compound  symmetry  system  experiment  theory  remark  result
Ge₆SiC₅  Cm  under 12 GPa pressure  -  DFT (r2SCAN)  -  longest C–X distance (X = first-shell neighbor) 2.162 angstrom; ΔV/V -7.486 %
CoAgAl₂  P4/mmm  ε_biax = -3% in the (001) plane, all other strains zero  -  DFT (PBEsol)  -  lowest optical phonon frequency at Γ (imaginary shown as negative) 104.2 cm-1
ScGaAlN₃  I4mm  -2% biaxial strain parallel to (001)  -  DFT (PBEsol)  doubtful  electron band mass 0.20 m0
alpha-TiPt  -  -  a = 4.592, b = 2.761, c = 4.838 Å (powder, on the paper's own axes)  DFT (PBE)  -  crystal density 12.88 g cm⁻³; average nearest-neighbor distance 2.755 angstrom; unit-cell edge length a 4.628 angstrom; b-axis lattice constant 2.776 angstrom; unit cell dimension c 4.878 angstrom; average distance from the Pt site to its 12 nearest neighbors 2.809 angstrom
14H-SiC  P3m1  -  SiC (phase not stated): formation enthalpy -15 kcal/mol (298 K)  PBE+D3(BJ)  doubtful: it includes the strain energy of another functional's geometry  formation energy -0.29 eV per atom
Ca3P2O8  R-3m  -  Ca3P2O8 (beta, R3c): formation enthalpy -4137.6 kJ/mol (298 K)  DFT (r2SCAN)  doubtful: it includes the strain energy of another functional's geometry  formation energy -3.17 eV per atom
Pb₂FeNbO₆  P4/mmm  -  PbFe0.5Nb0.5O3 (alloy, rhombohedral perovskite, R3): ordered moment 2.55 μB (polycrystal, for Fe, 4.2 K, neutron diffraction)  HSE03  -  maximum site-projected spin moment 4.253 Bohr magnetons
KYSn₂O₆  Amm2  -  -  HSE06@PBE  -  calculated minimum vertical band gap 3.983 eV
YTaO₄  P4̄m2  under 4 GPa pressure  YTaO4 (phase not stated): optical gap 5.1 eV (undoped, absorption and luminescence spectra)  GW (G₀W₀@PBE)  -  calculated band gap Eg 3.68 eV
rock-salt ScN  Fm-3m  -  -  r2SCAN+rVV10  -  Hill shear modulus 171.6 GPa; Young's modulus (Voigt–Reuss–Hill average) 407.3 GPa; c11 431.4 GPa; c12 109.8 GPa; c44 179.2 GPa
SnSi3O8  Immm  -3% biaxial strain in the (001) plane, other dimensions held  -  HSE06@PBE  -  calculated minimum vertical band gap 6.166 eV
antiperovskite Cr₃GaN  -  -  -  DFT (PBE)  -  volume per atom 11.2 Å^3/atom
SnSi4Ge5  Cm  +2.4% biaxial strain in the (010) plane  -  DFT (PBE)  -  strain energy per atom 12.46 meV/atom; average in-plane stress (tensile positive) 3.393 GPa
Ni8Ge5Si3  Pm  +1.5% shear strain between [100] and [010]  -  SevenNet-0 (machine-learned potential)  -  strain energy per atom 0.571 meV/atom; shear stress τ 0.935 GPa
TiO₂  P4₂/nmc  in the unit cell of HfO₂  unstrained TiO2 (anatase, I41/amd): smallest direct gap 3.5 eV  DFT (PBEsol)  -  calculated minimum vertical band gap 2.106 eV
Ta4Ru2N3  C2/m  +0.75% biaxial strain in the (001) plane  -  DFT (r2SCAN)  -  longest Ru–X distance (X = first-shell neighbor) 2.229 angstrom; ε⊥ (normal to the (001) plane) -0.744 %
hcp Hf  P6₃/mmc  under uniaxial strain of -1% in the [112̄0] direction  unstrained Hf (P63/mmc): volume 22.35 Å³/atom (diffraction)  PET-OMAD-S (machine-learned potential)  -  volume per atom 21.6 Å^3/atom
B2 MgSc  Pm-3m  +1% uniaxial strain along [110]  -  DFT (r2SCAN)  -  volume per atom 23.4 Å^3/atom
Fe₂PtNi₅  Pmmm  -  -  SevenNet-0 (machine-learned potential)  without LO-TO splitting  highest optical phonon frequency at Γ 249 cm-1
RuRhCo₂Al₄  Pmm2  -  -  PET-OMat-S (machine-learned potential)  -  bulk elastic modulus 184 GPa
HfTi₂GeO₈  Pmmm  -  -  DFT (PBEsol)  -  formation energy -2.80 eV per atom
Ge2STe  Cm  -1.2% uniaxial strain along [100]  -  hybrid DFT (HSE06)  -  calculated minimum vertical band gap 0.948 eV
tetradymite-type Sb2SeTe2  R-3m  +1% biaxial strain in the (0001) plane  unstrained Sb2SeTe2 (R-3m): band gap 0.34 eV (296 K, optical transmission)  PBE+D3(BJ)  -  calculated band gap Eg 0.00 eV
BaSrHf₂O₆  P4/mmm  under uniaxial strain of -1% in the [110] direction  -  DFT (PBE)  doubtful: the cells may differ in a second way, such as a distortion that only some of them made, so their differences needn't come from the stated change  unit-cell edge length a 5.881 angstrom; unit cell dimension c 4.195 angstrom; crystal density 7.758 g cm⁻³; average nearest-neighbor distance 2.231 angstrom; shortest Sr–neighbor distance in the first coordination shell 2.767 angstrom; longest Sr–X distance (X = first-shell neighbor) 3.118 angstrom
AlNbC2  P3m1  -  -  DFT (PBEsol)  -  D(E) averaged from about 0.4 eV below to about 0.4 eV above EF 0.167 states/eV per atom
Na₆Cl₅I  Cmmm  +1.5% biaxial strain parallel to (001)  -  HSE06@PBE  -  calculated band gap Eg 5.61 eV
InGaAl₂P₄  P3m1  P3m1 ordering, 10% unlike pairs  -  hybrid DFT (HSE06)  -  calculated band gap Eg 1.88 eV
Li₂PtC₂  P3̄m1  +1% strain along the [112̄0] axis, no transverse cell relaxation  -  RPBE  -  D(E) averaged from about 0.2 eV below to about 0.2 eV above EF 0.016 states/eV per atom
hexagonal close-packed Rh  -  -  Rh (Fm-3m): volume 13.75 Å³/atom (diffraction)  DFT-LDA  -  volume per atom 13.4 Å^3/atom
Mn₃WP₂As₂  Pm  -  -  PET-OMat-S (machine-learned potential)  -  bulk elastic modulus 125 GPa
NiSi2  Fm-3m  +3.6% uniaxial strain along [001], other dimensions held  -  GFN1-xTB (tight binding)  without LO-TO splitting  highest optical phonon frequency at Γ 168 cm-1
W3Ag  P2/m  at 2.5 GPa  -  MACE-MPA-0 (machine-learned potential)  -  volume per atom 15.9 Å^3/atom